DFT results

Crystal & Space group & Functional & Computed bandgap [eV] & expt. \\
\hline
SnWO4 & Pna21 & DD-RSH-CAM with spin-orbit coupling & 2.35 & SnWO4 (β (cubic), P213): band gap 2.7 eV (direct, approximate) \\
ZrCuSiAs-type ZnLaAsO & - & HSE06 & 1.32 & band gap 1.5 eV (tetragonal ZrCuSiAs-type, quoted from earlier work) \\
Ag₂SiTe₂Se & Cmc2₁ & HSE06 & 1.11 & - \\
La3AsS6 & Cmc21 & HSE06 & 2.62 & - \\
ZrTe4 & P4/mcc & HSE06 & 0.00 & - \\
Cu₂AgSbS₄ & Pmn2₁ & HSE06 & 0.54 & - \\
Al₂Se₃ & Cc & DD-RSH-CAM with spin-orbit coupling & 3.48 & band gap 3.1 eV \\
Ga₂Li₂GeS₆ & Fdd2 & r2SCAN+rVV10 & 2.96 & band gap 3.72 eV (orthorhombic, 80 K) \\